crystal	symmetry	method	electronic permittivity by r2SCAN	observed
Ge<sub>2</sub>SeS	Pmn2<sub>1</sub>	r²SCAN	11.73	-
Tl<sub>2</sub>SeCl<sub>6</sub>	Fm-3m	r²SCAN	4.56	-
ZnP2O6	C2	r²SCAN	2.12	-
ReNCl4	I4	r²SCAN	5.47	-
RbGeBr<sub>3</sub>	R3m	r²SCAN	5.54	-
ScAsO<sub>4</sub>·H<sub>2</sub>O	C2/c	r²SCAN	3.11	-
AgLiI<sub>2</sub>	P4/nmm	r²SCAN	5.03	-
beta-SnSe	-	r²SCAN	21.98	SnSe (Pnma): electronic permittivity 16 (single crystal, along c, 295 K, far-infrared reflectance)